{"formula": "Ta₅Mo", "sg": "Cmmm", "case": "at 8 gigapascals", "xc": "r2SCAN meta-GGA", "a [Å]": 4.594, "lattice constant b [Å]": 13.80, "unit-cell parameter c [Å]": 3.226, "crystallographic density Dx [g/cm³]": 16.25, "mean nearest-neighbour distance [Å]": 2.773, "distance from molybdenum to the closest atom in its first coordination shell [Å]": 2.737}
{"formula": "Sr₂Cu₃O₅", "sg": "Cmmm", "xc": "r2SCAN meta-GGA", "a [Å]": 3.922, "lattice constant b [Å]": 19.38, "unit-cell parameter c [Å]": 3.476, "crystallographic density Dx [g/cm³]": 5.604, "mean nearest-neighbour distance [Å]": 2.053, "lab value": "a = 3.929 Å (290 K, powder X-ray diffraction, on the paper's own axes)"}
{"formula": "Ga₅Al₃TeSe₇", "sg": "P3m1", "case": "at 3 gigapascals", "xc": "HSE06+D3", "a [Å]": 3.730, "unit-cell parameter c [Å]": 31.24, "crystallographic density Dx [g/cm³]": 4.898, "mean nearest-neighbour distance [Å]": 2.439, "distance from selenium to the closest atom in its first coordination shell [Å]": 2.426, "maximum first-shell bond length around selenium [Å]": 2.441}
{"formula": "monoclinic scandium oxide", "case": "at 3 gigapascals", "xc": "HSE06 hybrid DFT", "a [Å]": 13.14, "lattice constant b [Å]": 3.175, "unit-cell parameter c [Å]": 7.948, "crystallographic density Dx [g/cm³]": 4.215, "mean nearest-neighbour distance [Å]": 2.060, "distance from scandium to the closest atom in its first coordination shell [Å]": 2.024, "lab value": "Sc2O3 (monoclinic, C2/m) at ambient pressure: density = 4.163 g/cm³"}